First-principles data

B4 ZnO, (10-10)-oriented surface, 11.4 Å thick by PBEsol -> valence band maximum below the vacuum level 5.89 eV [experiment: ionisation energy = 7.82 eV ((10-10) face)]
Ba3SrNb2O9 (P-3m1), F substituting for O (6-fold site), 1 in 18 by vdW-DF2 (remark: doubtful: it includes the strain energy of another functional's geometry) -> ΔE_sub -0.07 eV
AlCu (R-3m), (10-10) surface, 5.6 Å film by PBEsol -> surface energy σ 1.24 J m⁻²
zinc-blende NbN, (110)-oriented surface, 11.8 Å thick by r2SCAN -> average DOS within approximately ±0.2 eV of the Fermi level 0.489 states/eV per atom
In (Im-3m) by PBEsol -> lattice parameter along the a axis 3.724 Å
Y2O3 (P-421c) by PBEsol -> volume per atom 17.5 Å³/atom [experiment: Y2O3 (Ia-3): volume = 15.07 Å³/atom (298 K, diffraction)]
Ge2Si3 (Cm) by PBE -> formation enthalpy 0.02 eV per atom
WMo2SnTe8 (Pm) by PBE+D3(BJ) -> average DOS within approximately ±0.4 eV of the Fermi level 0.485 states/eV per atom